Crystal  Space group  Method  Volume [Å³ per atom]  experimental value
MgO6Zn5  Cm, monoclinic  MACE-MPA-0 (machine-learned potential)  12.4  -
YFe5  P6/mmm  MACE-MPA-0 (machine-learned potential)  14.8  volume = 13.90 Å³/atom (diffraction)